Relaxed structures from a DFT study of Bi on Sb's site in InSb (F-43m)

They can include metastable forms and reference structures, such as a clean host or a free molecule. Learned potentials proposed many of the starting structures, and made any amorphous part.

A periodic cell (BiIn27Sb26), relaxed in r2SCAN+rVV10:
54
Lattice="9.7811 0 -9.7811 0 9.7811 -9.7811 9.7811 9.7811 0" pbc="T T T"
Bi 11.414 11.412 -17.931
Sb 14.683 14.683 -17.929
Sb 17.928 17.93 -17.929
Sb 11.41 8.148 -14.664
Sb 8.143 11.416 -14.666
Sb 14.681 11.419 -14.665
Sb 11.415 14.679 -14.671
Sb 17.934 14.674 -14.672
Sb 14.672 17.935 -14.672
In 6.524 6.522 -13.043
In 9.782 9.786 -13.041
In 13.041 13.044 -13.04
Sb 11.407 4.902 -11.42
Sb 8.148 8.158 -11.414
Sb 14.674 8.154 -11.413
Sb 4.894 11.414 -11.416
Sb 11.411 11.414 -11.411
Sb 17.929 11.418 -11.416
Sb 8.152 14.677 -11.414
Sb 14.673 14.675 -11.413
Sb 11.414 17.927 -11.418
In 6.52 3.261 -9.78
In 3.261 6.519 -9.779
In 9.783 6.53 -9.786
In 6.52 9.786 -9.78
In 13.045 9.783 -9.783
In 9.781 13.046 -9.783
Sb 8.146 4.903 -8.16
Sb 4.896 8.147 -8.154
Sb 11.412 8.155 -8.153
Sb 8.154 11.413 -8.153
Sb 14.672 11.413 -8.15
Sb 11.413 14.671 -8.151
In 6.522 0.002 -6.519
In 3.264 3.262 -6.517
In 9.754 3.289 -6.5
In 0.005 6.521 -6.521
In 6.524 6.522 -6.523
In 13.044 6.525 -6.523
In 3.293 9.754 -6.489
In 9.782 9.78 -6.522
In 6.527 13.042 -6.522
Sb 4.894 4.894 -4.891
Sb 8.152 8.152 -4.892
Sb 11.412 11.411 -4.894
In 3.261 0.002 -3.259
In 0.004 3.259 -3.263
In 6.52 3.262 -3.257
In 3.265 6.522 -3.26
In 9.785 6.52 -3.264
In 6.526 9.783 -3.259
In 3.284 3.294 -0.022
In 6.526 6.524 0
In 9.757 9.755 -0.028

A periodic cell (BiIn64Sb63), relaxed in r2SCAN+rVV10:
128
Lattice="-13.0415 0 13.0415 0 13.0415 13.0415 -13.0415 13.0415 0" pbc="T T T"
In -3.264 3.26 0.002
In -6.521 6.52 -0.001
In -3.262 0 3.263
In -6.521 3.261 3.262
In -0.034 3.295 3.293
In -9.778 6.518 3.263
In -3.267 6.528 3.26
In -13.039 9.777 3.261
In -6.513 9.774 3.262
In -9.744 13.005 3.298
Sb -4.892 4.895 4.891
Sb -8.15 8.152 4.892
Sb -11.413 11.401 4.905
Sb -14.686 14.674 4.904
In -6.521 -0.001 6.522
In -9.78 3.261 6.52
In -3.27 3.265 6.528
In -13.042 6.52 6.522
In -6.521 6.522 6.521
In -0.001 6.526 6.525
In -16.302 9.781 6.521
In -9.779 9.775 6.529
In -3.26 9.781 6.52
In -13.043 13.045 6.523
In -6.513 13.041 6.528
In -9.783 16.303 6.523
Sb -8.15 4.893 8.151
Sb -11.415 8.152 8.152
Sb -4.89 8.152 8.151
Sb -14.674 11.413 8.151
Sb -8.15 11.412 8.151
Sb -17.933 14.67 8.152
Sb -11.411 14.673 8.154
Sb -14.672 17.934 8.151
In -9.781 -0.001 9.781
In -13.038 3.258 9.778
In -6.514 3.263 9.774
In -16.302 6.519 9.781
In -9.779 6.529 9.775
In -3.26 6.521 9.78
In -19.562 9.781 9.781
In -13.043 9.784 9.78
In -6.518 9.783 9.78
In -0.002 9.772 9.773
In -16.303 13.042 9.782
In -9.78 13.041 9.782
In -3.266 13.04 9.775
In -13.043 16.303 9.782
In -6.521 16.302 9.781
In -9.781 19.562 9.781
Sb -11.413 4.904 11.399
Sb -14.675 8.157 11.408
Sb -8.147 8.154 11.409
Sb -17.935 11.415 11.412
Sb -11.411 11.412 11.411
Sb -4.89 11.412 11.411
Sb -21.181 14.674 11.398
Sb -14.672 14.672 11.411
Sb -8.15 14.672 11.412
Sb -17.931 17.935 11.41
Sb -11.411 17.932 11.412
Sb -14.672 21.193 11.411
In -9.749 3.296 13.01
In -13.043 6.528 13.038
In -6.513 6.53 13.04
In -16.304 9.784 13.04
In -9.778 9.783 13.039
In -3.266 9.775 13.041
In -19.564 13.045 13.043
In -13.041 13.042 13.041
In -6.521 13.041 13.041
In -0.035 13.005 13.006
In -16.301 16.303 13.04
In -9.781 16.301 13.042
In -13.043 19.561 13.04
In -9.782 22.817 13.043
Sb -14.682 4.905 14.668
Sb -17.932 8.152 14.667
Sb -11.409 8.155 14.669
Sb -21.18 11.398 14.67
Sb -14.671 11.411 14.671
Sb -8.15 11.412 14.672
Bi -24.452 14.669 14.673
Sb -17.927 14.671 14.671
Sb -11.411 14.672 14.672
Sb -4.892 14.671 14.674
Sb -21.178 17.945 14.673
Sb -14.671 17.932 14.672
Sb -8.15 17.932 14.672
Sb -17.93 21.194 14.677
Sb -11.41 21.187 14.674
Sb -14.683 24.44 14.677
In -9.78 6.525 16.299
In -13.041 9.78 16.302
In -6.521 9.781 16.303
In -16.3 13.039 16.303
In -9.781 13.041 16.302
In -19.557 16.301 16.301
In -13.041 16.301 16.302
In -16.301 19.562 16.303
Sb -14.672 8.152 17.932
Sb -17.932 11.411 17.933
Sb -11.411 11.411 17.932
Sb -21.179 14.676 17.945
Sb -14.671 14.672 17.932
Sb -8.15 14.672 17.932
Sb -24.449 17.947 17.942
Sb -17.93 17.933 17.933
Sb -11.411 17.932 17.933
Sb -21.192 21.194 17.933
Sb -14.672 21.192 17.933
Sb -17.933 24.452 17.934
In -9.78 9.781 19.562
In -13.042 13.039 19.561
In -16.3 16.303 19.563
In -19.562 19.562 19.562
Sb -14.672 11.411 21.192
Sb -17.93 14.676 21.193
Sb -11.409 14.669 21.19
Sb -21.192 17.933 21.193
Sb -14.67 17.931 21.194
Sb -24.449 21.191 21.191
Sb -17.932 21.192 21.193
Sb -21.192 24.452 21.193
Sb -14.683 14.675 24.442
Sb -24.452 24.438 24.441
Sb -17.933 17.933 24.452
Sb -21.192 21.192 24.452

A periodic cell (BiIn27Sb26), relaxed in HSE06:
54
Lattice="9.7811 0 -9.7811 0 9.7811 -9.7811 9.7811 9.7811 0" pbc="T T T"
Bi 11.414 11.412 -17.931
Sb 14.683 14.683 -17.929
Sb 17.928 17.93 -17.929
Sb 11.41 8.148 -14.664
Sb 8.143 11.416 -14.666
Sb 14.681 11.419 -14.665
Sb 11.415 14.679 -14.671
Sb 17.934 14.674 -14.672
Sb 14.672 17.935 -14.672
In 6.524 6.522 -13.043
In 9.782 9.786 -13.041
In 13.041 13.044 -13.04
Sb 11.407 4.902 -11.42
Sb 8.148 8.158 -11.414
Sb 14.674 8.154 -11.413
Sb 4.894 11.414 -11.416
Sb 11.411 11.414 -11.411
Sb 17.929 11.418 -11.416
Sb 8.152 14.677 -11.414
Sb 14.673 14.675 -11.413
Sb 11.414 17.927 -11.418
In 6.52 3.261 -9.78
In 3.261 6.519 -9.779
In 9.783 6.53 -9.786
In 6.52 9.786 -9.78
In 13.045 9.783 -9.783
In 9.781 13.046 -9.783
Sb 8.146 4.903 -8.16
Sb 4.896 8.147 -8.154
Sb 11.412 8.155 -8.153
Sb 8.154 11.413 -8.153
Sb 14.672 11.413 -8.15
Sb 11.413 14.671 -8.151
In 6.522 0.002 -6.519
In 3.264 3.262 -6.517
In 9.754 3.289 -6.5
In 0.005 6.521 -6.521
In 6.524 6.522 -6.523
In 13.044 6.525 -6.523
In 3.293 9.754 -6.489
In 9.782 9.78 -6.522
In 6.527 13.042 -6.522
Sb 4.894 4.894 -4.891
Sb 8.152 8.152 -4.892
Sb 11.412 11.411 -4.894
In 3.261 0.002 -3.259
In 0.004 3.259 -3.263
In 6.52 3.262 -3.257
In 3.265 6.522 -3.26
In 9.785 6.52 -3.264
In 6.526 9.783 -3.259
In 3.284 3.294 -0.022
In 6.526 6.524 0
In 9.757 9.755 -0.028

A periodic cell (BiIn27Sb26), relaxed in DD-RSH-CAM:
54
Lattice="9.7811 0 -9.7811 0 9.7811 -9.7811 9.7811 9.7811 0" pbc="T T T"
Bi 11.414 11.41 -17.929
Sb 14.687 14.687 -17.928
Sb 17.922 17.922 -17.929
Sb 11.408 8.139 -14.66
Sb 8.135 11.41 -14.661
Sb 14.688 11.419 -14.659
Sb 11.418 14.687 -14.663
Sb 17.936 14.673 -14.672
Sb 14.672 17.935 -14.672
In 6.522 6.523 -13.045
In 9.781 9.786 -13.043
In 13.044 13.047 -13.04
Sb 11.409 4.903 -11.425
Sb 8.148 8.154 -11.415
Sb 14.675 8.152 -11.413
Sb 4.899 11.411 -11.426
Sb 11.412 11.413 -11.412
Sb 17.925 11.416 -11.422
Sb 8.151 14.675 -11.414
Sb 14.673 14.674 -11.412
Sb 11.415 17.922 -11.424
In 6.521 3.261 -9.783
In 3.26 6.522 -9.782
In 9.782 6.527 -9.786
In 6.519 9.787 -9.783
In 13.048 9.784 -9.782
In 9.781 13.049 -9.781
Sb 8.14 4.904 -8.159
Sb 4.902 8.139 -8.155
Sb 11.413 8.153 -8.154
Sb 8.152 11.412 -8.152
Sb 14.673 11.414 -8.151
Sb 11.414 14.672 -8.15
In 6.52 0.001 -6.522
In 3.263 3.262 -6.518
In 9.739 3.307 -6.477
In 0.001 6.522 -6.522
In 6.523 6.522 -6.518
In 13.047 6.528 -6.522
In 3.312 9.739 -6.469
In 9.784 9.783 -6.519
In 6.528 13.047 -6.521
Sb 4.891 4.892 -4.892
Sb 8.152 8.152 -4.892
Sb 11.412 11.413 -4.891
In 3.26 0.003 -3.262
In 0.003 3.262 -3.261
In 6.519 3.268 -3.259
In 3.267 6.522 -3.26
In 9.781 6.524 -3.261
In 6.526 9.781 -3.258
In 3.306 3.309 -0.039
In 6.525 6.526 -0.002
In 9.739 9.738 -0.044
